DFT results

PBEsol gives LiPTeO6 (space group Imma) an atomic volume of 11.6 Å^3/atom.

PBEsol gives antimony (space group P63/mmc) an atomic volume of 28.7 Å^3/atom. In experiments on Sb (P63/mmc), the volume is 25.11 Å³/atom (diffraction).

PBEsol gives Zn3In2O6 (space group R3m) an atomic volume of 12.8 Å^3/atom.

SevenNet-l3i5 (machine-learned potential) predicts that Li2FeTe2 (space group P-4m2) (biaxially strained by +1% in the (001) plane) (remark: not the ground state) has an atomic volume of 26.0 Å^3/atom.

PET-MAD-S 1.6 (machine-learned potential) gives D022 vanadium trialuminide (biaxially strained by +1.2% in the (001) plane) an atomic volume of 14.7 Å^3/atom.

PBEsol predicts that SrPd2As2 (space group I4/mmm) has an atomic volume of 19.4 Å^3/atom.

PBE gives Au5Al (space group R32) an atomic volume of 17.7 Å^3/atom.

PET-OMAD-S (machine-learned potential) predicts that SiGeO4 (space group I-4m2) has an atomic volume of 9.5 Å^3/atom.

PW91 gives TaMnCoAl (space group F-43m) (-0.75% uniaxial strain along [110]) an atomic volume of 13.1 Å^3/atom.

CHGNet 0.3.0 (machine-learned potential) gives Al2InGaO6 (space group P-3m1) (uniaxial strain ε = +2.25% along [0001]) an atomic volume of 10.7 Å^3/atom.

r²SCAN gives BaSn2PAs (space group P4mm) (at a pressure of 3 GPa) an atomic volume of 31.6 Å^3/atom.

PBE+D3(BJ) gives Cu2PBr (space group P-6m2) (at a pressure of 2 GPa) an atomic volume of 19.3 Å^3/atom.

r²SCAN gives Cu4InBi (space group P-6m2) (at a pressure of 8 GPa) an atomic volume of 15.4 Å^3/atom.

SevenNet-l3i5 (machine-learned potential) predicts that Zr4Nb2CN5 (space group Pm) (biaxially strained by +2% in the (100) plane) has an atomic volume of 12.2 Å^3/atom.

rev-vdW-DF2 gives PtWSe4 (space group P2/m) an atomic volume of 21.6 Å^3/atom.

PBEsol predicts that La3Ag3Si2Ge (space group P-6) (biaxially strained by +1% in the (0001) plane) has an atomic volume of 22.3 Å^3/atom.

PET-OMat-S (machine-learned potential) gives NiSe (space group F-43m) an atomic volume of 18.8 Å^3/atom. In the lab, NiSe (P63/mmc) shows a volume of 15.55 Å³/atom (diffraction).

PET-OMAD-S (machine-learned potential) gives K2CdSiSe4 (space group I-4) (uniaxial strain ε = +1% along [110]) an atomic volume of 29.2 Å^3/atom.

PBE predicts that Sr2BiNbO6 (space group P4/mmm) has an atomic volume of 15.6 Å^3/atom.

PBEsol predicts that indium(III) bromide (space group P-3m1) (at a pressure of 12 GPa) has an atomic volume of 24.5 Å^3/atom. When InBr3 (C2/m) at ambient pressure is measured, the volume is 30.33 Å³/atom (diffraction).

PET-OMat-S (machine-learned potential) gives AlNbRu6 (space group P4/mmm) (biaxially strained by +2.4% in the (001) plane) an atomic volume of 14.6 Å^3/atom.

MACE-MPA-0 (machine-learned potential) gives Ti4FeIr2Co (space group R-3m) an atomic volume of 14.3 Å^3/atom.

PET-OMat-S (machine-learned potential) gives BaCrO2 (space group P4/mmm) (biaxially strained by -2% in the (001) plane) an atomic volume of 15.9 Å^3/atom.

SevenNet-l3i5 (machine-learned potential) predicts that δ-tungsten mononitride (biaxially strained by -1.6% in the (0001) plane) has an atomic volume of 10.2 Å^3/atom. As measured, unstrained WN (P-6m2) has a volume of 10.23 Å³/atom (diffraction).

MACE-MPA-0 (machine-learned potential) gives WMoIrPt (space group Pmm2) (uniaxial strain ε = +1% along [001]) an atomic volume of 15.2 Å^3/atom.

PBEsol predicts that ScSr2VO6 (space group P4/mmm) has an atomic volume of 12.3 Å^3/atom.

PBE predicts that W2GeSiO8 (space group C2/m) has an atomic volume of 10.1 Å^3/atom.

r²SCAN gives chalcopyrite magnesium silicon nitride (space group I-42d) (uniaxial strain ε = +1.6% along [001]) an atomic volume of 10.6 Å^3/atom.

PBE+D3(BJ) predicts that BiSb3Se6 (space group R3m) has an atomic volume of 26.6 Å^3/atom.

PBE+U predicts that Ba3VAlO6 (space group C2/c) has an atomic volume of 15.8 Å^3/atom.

PBEsol predicts that CaTaO3 (space group Pm-3m) (uniaxial strain ε = -1.5% along [110]) has an atomic volume of 12.6 Å^3/atom.

PET-OMat-S+D3(BJ) (machine-learned potential) gives Bi4AsTe4I (space group C2/m) (+3% biaxial strain in the (100) plane) an atomic volume of 33.5 Å^3/atom.